{"compound": "Be15Sc2Ge15N32", "space_group": "P1", "method": "r2SCANh", "net spin moment [μB/atom]": 0.00}
{"compound": "Heusler LiNi2Ge", "space_group": "Fm-3m", "system": "no spin", "method": "r2SCAN", "calculated electronic band gap [eV]": 0.00}
{"compound": "HfMoO4", "space_group": "I4_1md, no. 109", "method": "r2SCAN", "ΔHf [eV per atom]": -2.87}
{"compound": "Tc3Si", "space_group": "Immm, no. 71", "experiment": "Tc3Si (phase not stated): density = 9.822 g/cm³ (X-ray)", "method": "r2SCAN", "theoretical density [g/cc]": 9.90, "signed distance to the hull of all other phases (positive above) [meV/atom]": 32, "cohesive energy [eV per atom]": 6.14, "DOS at the Fermi level [per eV per atom]": 0.63}
{"compound": "Ag3TaTe3Se", "space_group": "R3m, no. 160", "method": "an optimally tuned hybrid with spin-orbit coupling", "calculated electronic band gap [eV]": 2.18}
{"compound": "ZrFeSi", "space_group": "Pnma", "method": "r2SCAN", "volume [Å³/atom]": 15.4}
{"compound": "LaCdAsTe(0001)", "space_group": "P-3m1, no. 164", "method": "r2SCAN+rVV10", "ionization energy [eV]": 6.32}
{"compound": "TeSO6", "space_group": "P-1, no. 2", "method": "r2SCAN+D4", "net spin moment [μB/atom]": 0.00}
{"compound": "KNa2Cu2AgP2", "space_group": "P2/c", "method": "DD-r2SCANH with spin-orbit coupling", "calculated electronic band gap [eV]": 1.23}
{"compound": "NiGaSn", "space_group": "Cmce", "method": "r2SCAN", "shear modulus of elasticity [GPa]": 54, "elastic modulus (E) [GPa]": 139}
{"compound": "Mn5Si2", "space_group": "P4_12_12, no. 92", "method": "r2SCAN", "incompressibility [GPa]": 93}
{"compound": "CaMg15Ge16AsN31", "space_group": "P1, no. 1", "method": "r2SCAN", "incompressibility [GPa]": 150}
{"compound": "CrSi2N4", "space_group": "R3m, no. 160", "method": "r2SCAN", "net spin moment [μB/atom]": 0.00}
{"compound": "TiGe2O6", "space_group": "Pnnm, no. 58", "method": "r2SCAN", "ΔHf [eV per atom]": -2.31}
{"compound": "ordered Mg0.5Cd0.5As2(315)", "space_group": "F222, no. 22", "method": "r2SCAN", "remark": "may be polar", "specific surface energy [J m-2]": 0.60}
{"compound": "Ni2GaSb", "space_group": "Pmn2_1, no. 31", "method": "r2SCAN+rVV10", "volume [Å³/atom]": 14.9}
{"compound": "Sc35GeN32", "space_group": "P3m1, no. 156", "method": "r2SCAN", "remark": "the magnetic order is undecided", "maximum local magnetic moment [Bohr magnetons]": 0.13, "saturation magnetization [T]": 0.01, "magnitude of the spin polarisation P at the Fermi energy [%]": 7}
{"compound": "CaDyScO4", "space_group": "Pnma, no. 62", "method": "r2SCAN", "ΔHf [eV per atom]": -3.68}
{"compound": "CaAuAlF10", "space_group": "P3, no. 143", "method": "r2SCAN+rVV10", "ΔHf [eV per atom]": -2.57}
{"compound": "Lu15In4HfN20", "space_group": "R3m", "system": "compare: mixture", "method": "RPBE", "RPBE band gap [eV]": 0.00}
{"compound": "GdCu8Cd3GaGe3Te4Se12", "space_group": "Cm, no. 8", "method": "HSE06", "calculated electronic band gap [eV]": 0.87}
{"compound": "OsAlSb(101)", "space_group": "Cmce, no. 64", "method": "r2SCAN+rVV10", "work function [eV]": 4.61}
{"compound": "Ti2Ga2O(01-15)", "space_group": "R-3m, no. 166", "method": "r2SCAN", "specific surface energy [J m-2]": 0.91}
{"compound": "Rh2Cu2Zn2Ge", "space_group": "I4/mmm, no. 139", "method": "r2SCAN+rVV10", "volume [Å³/atom]": 12.8}
{"compound": "defect chalcopyrite cadmium indium telluride", "space_group": "I-4, no. 82", "experiment": "band gap = 1.27 eV (optical absorption)", "method": "HSE06", "calculated electronic band gap [eV]": 1.67}
{"compound": "ScAl7O12", "space_group": "Pc, no. 7", "method": "r2SCAN", "shear modulus of elasticity [GPa]": 140, "elastic modulus (E) [GPa]": 351}
{"compound": "AsTe2", "space_group": "C2, no. 5", "method": "r2SCAN+rVV10", "theoretical density [g/cc]": 5.73, "signed distance to the hull of all other phases (positive above) [meV/atom]": 45, "cohesive energy [eV per atom]": 2.65}
{"compound": "Li2ZnC6As", "space_group": "P-6m2", "method": "r2SCAN", "theoretical density [g/cc]": 3.16, "cohesive energy [eV per atom]": 5.47, "DOS at the Fermi level [per eV per atom]": 0.187}
{"compound": "Cu2SiO3", "space_group": "Cmc21", "method": "r2SCAN", "incompressibility [GPa]": 39}
{"compound": "Ca3Gd9Al13Si7O44N4", "space_group": "C2, no. 5", "method": "r2SCAN", "volume [Å³/atom]": 10.9}
{"compound": "Th2Hf3(100)", "space_group": "Pbcm, no. 57", "method": "r2SCAN", "specific surface energy [J m-2]": 1.13}
{"compound": "TaSbN2", "space_group": "R-3m, no. 166", "method": "r2SCAN+rVV10", "net spin moment [μB/atom]": 0.00}